Simulation summary

Compound; Space group; System; Theory; Remark; Result; experiment
monoclinic In2TlCsBr4; P2/m, monoclinic; -; PET-OMat-S (machine-learned potential); -; formation enthalpy -1.11 eV/atom; -
monoclinic Pb3Se2Te; C2/c, monoclinic; -; DFT (PBEsol); -; formation enthalpy -0.47 eV/atom; -
BaPt3Ge2; P6/mmm; -; OFR2; doubtful; near-Fermi-level density of states (DOS, window half-width ≈ 0.2 eV) 0.590 states/eV per atom; -
Os3As2; P-3m1; -; PBEsol+SOC; -; near-Fermi-level density of states (DOS, window half-width ≈ 0.2 eV) 0.732 states/eV per atom; -
Mo3Co3Al2; R32; -; EAM (force field); -; bulk modulus B 139 GPa; -
trigonal AlScN2; P3m1, trigonal; -2.4% isotropic strain within the (0001) plane; DFT (PBEsol); -; "total energy per atom referenced to zero strain 11.33 meV per atom; average in-plane stress (σxx + σyy)/2 (tensile > 0) -6.411 GPa"; -
D022 Ni3Ta; I4/mmm, tetragonal; -3.6% isotropic strain within the (001) plane; DFT-LDA; -; "near-Fermi-level density of states (DOS, window half-width ≈ 0.2 eV) 0.360 states/eV per atom; avg. Fermi velocity vF 4.584 10⁵ m/s; total energy per atom referenced to zero strain 42.75 meV per atom; average in-plane stress (σxx + σyy)/2 (tensile > 0) -17.43 GPa"; -
PtNiGeSi; Pmm2; -; DFT (PBEsol); -; "near-Fermi-level density of states (DOS, window half-width ≈ 0.2 eV) 0.246 states/eV per atom; avg. Fermi velocity vF 6.205 10⁵ m/s; Hill-averaged shear modulus GH 58.96 GPa; Young's modulus (Voigt–Reuss–Hill average) 158.7 GPa; Poisson's ratio (Hill) 0.346; longitudinal acoustic velocity (polycrystalline average) 4.822 km s⁻¹"; -
RhCo7; Fm-3m; -; HSE06 hybrid DFT; -; formation enthalpy -0.20 eV/atom; -
rhombohedral FeVO3; R3, rhombohedral; -; rVV10; -; magnetization M 0.20 μB per atom; FeVO3 (phase not stated): saturation moment per atom = 0.03 μB (4.2 K, at 11 kG, weak net moment, vibrating coil magnetometer)
monoclinic Ti3NbSi4; Pm, monoclinic; -; SevenNet-l3i5 (machine-learned potential); -; bulk modulus B 159 GPa; -
alpha-NaS; -; -; PBEsol+D3; -; theoretical band gap 0.76 eV; -
cubic TlAt; Fm-3m, cubic; -; PBEsol+SOC; -; average volume per atom 42.2 Å³/atom; -
tetragonal Cd4SbAsCl2; I-4, tetragonal; -; r2SCAN+SOC; doubtful: it includes the strain energy of another functional's geometry; formation enthalpy -0.54 eV/atom; -
orthorhombic Ga4PAs3; Pmm2, orthorhombic; -; HSE06 hybrid DFT; -; theoretical smallest direct gap 1.644 eV; Ga4PAs3 (alloy, F-43m): band gap = 1.72 eV (film, photoluminescence)
trigonal Al3P2As; P3m1, trigonal; +0.75% isotropic strain within the (0001) plane; GFN1-xTB (tight binding); -; average volume per atom 21.7 Å³/atom; -
cubic NbAu3Te4; P-43m, cubic; -3% isotropic strain within the (110) plane; DFT (PBEsol); -; frequency of the lowest Γ-point optical mode (negative values denote imaginary frequencies) 34.13 cm⁻¹; -
cubic Pd4ScLi3; Im-3m, cubic; -; DFT (PBEsol); -; "longitudinal acoustic velocity (polycrystalline average) 4.576 km s⁻¹; shear sound speed (polycrystalline) 2.398 km s⁻¹; Debye temperature ΘD from the average sound velocity 331.2 K"; -
HfPdAgAl; F-43m; -; PET-OMAD-S (machine-learned potential); without LO-TO splitting; highest Γ-point phonon frequency 227 cm⁻¹; -
tetragonal CdAs2; I4_122, tetragonal; -; B1WC; -; theoretical band gap 1.00 eV; band gap = 1.0 eV (tetragonal)
tetragonal Pt2FeSb; I4/mmm, tetragonal; in the unit cell of FeRh2Sb; DFT (PBEsol); without LO-TO splitting; highest Γ-point phonon frequency 230 cm⁻¹; -
Ca2SnF8; C2/m; -; HSE06+BSE; -; "EB of the lowest-lying direct exciton 1.832 eV; lowest dipole-allowed exciton energy 5.545 eV; n_BSE(589 nm) 1.544"; -
rhombohedral Pb2FeKO6; R3, rhombohedral; -; MACE-MPA-0 (machine-learned potential); "not the ground state; doubtful: it relaxed to a cell whose proportions differ from the given one's by over 8%"; bulk modulus B 83 GPa; -
orthorhombic VCa2O3; Immm, orthorhombic; -; HISS; doubtful; direction-averaged hole mass mh (harmonic mean) 5.908 m₀; -
rhombohedral Zn2Pb3S3Te2; R3m, rhombohedral; -; HSE03+SOC; doubtful: the cells may differ in a second way, such as a distortion that only some of them made, so their differences needn't come from the stated change; theoretical band gap 0.20 eV; -
rhombohedral Ag2CuSr3As3; R32, rhombohedral; -1% isotropic strain within the (10-10) plane; DFT (PBEsol); -; frequency of the lowest Γ-point optical mode (negative values denote imaginary frequencies) 69.41 cm⁻¹; -
InAlPSb; P2221; -; TASK; -; conduction-band effective mass 0.20 m₀; -
TiMoGe2Si2; Amm2; +2% uniaxial strain along [001]; DFT (PBEsol); -; average volume per atom 14.5 Å³/atom; -
orthorhombic CoFe; Amm2, orthorhombic; -; HSE06 hybrid DFT; doubtful: it relaxed to a cell whose proportions differ from the given one's by over 8%; magnetization M 2.53 μB per atom; CoFe (phase not stated): saturation moment per atom = 2.4 μB (293 K)
monoclinic CaK2Cl4; C2/m, monoclinic; -; vdW-DF3-opt2; -; average volume per atom 27.5 Å³/atom; -
cubic GaFe; Pm-3m, cubic; -; PET-OMat-S (machine-learned potential); -; bulk modulus B 166 GPa; -
ZrFeRhGa; F-43m; +1.5% biaxial strain in the (001) plane; HSE06 hybrid DFT; without LO-TO splitting; highest Γ-point phonon frequency 252 cm⁻¹; -